DFT results

DFT (LDA) run on HfTaNbC3 [I4mm] finished: volume = 11.2 Å³/atom
revTPSS run on TaNbSi2C4 [P3m1] finished: volume = 12.3 Å³/atom
PET-OMAD-S (machine-learned potential) run on Al2GeSe [I-42d, No. 122] finished: volume = 23.7 Å³/atom
PET-OMAD-S+D3(BJ) (machine-learned potential) run on ordered AlAs0.75Sb0.25 [Pmm2, No. 25], pressure: 6 GPa finished: volume = 21.9 Å³/atom
hybrid DFT (HSE06) run on MgCd3SeTeS2 [Amm2] finished: volume = 28.0 Å³/atom
hybrid DFT (HSE06) run on K2NaRhH6 [P-3m1, No. 164] finished: volume = 16.8 Å³/atom
hybrid DFT (HSE06) run on cesium tantalate (CsTaO3) [Cmmm, No. 65] finished: volume = 14.8 Å³/atom
PET-OMat-S (machine-learned potential) run on CrMn2Ga [Fm-3m, No. 225], ε_biax = -1.2% in the (001) plane finished: volume = 11.8 Å³/atom
DFT (r2SCAN) run on AgGaSTe [Cc] finished: volume = 25.8 Å³/atom
PBEsol0+SOC run on Cu2InAlS3Se [P1, No. 1] finished: volume = 20.1 Å³/atom
DFT (LDA) run on C2BiO3 [C2/m, No. 12], ε_biax = -2.4% in the (100) plane (remark: doubtful: it relaxed to a cell whose proportions differ from the given one's by over 8%) finished: volume = 12.8 Å³/atom
HISS run on NiSi2 [Fm-3m], +2.25% biaxial strain in the (110) plane finished: volume = 13.1 Å³/atom; vs experiment: unstrained NiSi2 (Fm-3m): volume = 13.17 Å³/atom (diffraction)